First-principles data

## beta-ZnP2O6, +2% uniaxial strain along [100], other dimensions held
GGA-PBEsol results
mean nearest-neighbour distance: 1.565 Å
min. O–1NN distance: 1.490 Å
longest O–X distance (X = first-shell neighbor): 1.616 Å

## Pb3HfTi2O9 (lead hafnium titanium oxide) in Pmm2
SevenNet-l3i5 (machine-learned potential) results
volume: 13.9 Å³ per atom

## CaPbTi2O6 (calcium lead titanium oxide) in I4mm
GGA-PBE results
E_f: -2.70 eV/atom

## orthorhombic PtSi in Pnma
r²SCAN results
volume: 15.1 Å³ per atom
experiment: volume = 14.95 Å³/atom (diffraction)

## Co6PtPd in P4/mmm
MS2 results
computed energy gap: 0.00 eV

## Zn4S3O in Cm
GGA-PBEsol results
volume: 17.2 Å³ per atom

## CoNi5O8 (cobalt nickel oxide) in F-43m
r²SCAN results
magnetization M: 0.07 Bohr magnetons per atom

## Al3NPSb in Cm, +1.5% uniaxial strain along [100]
MS2 results
N(E) within ~0.2 eV of EF: 0.149 states/eV per atom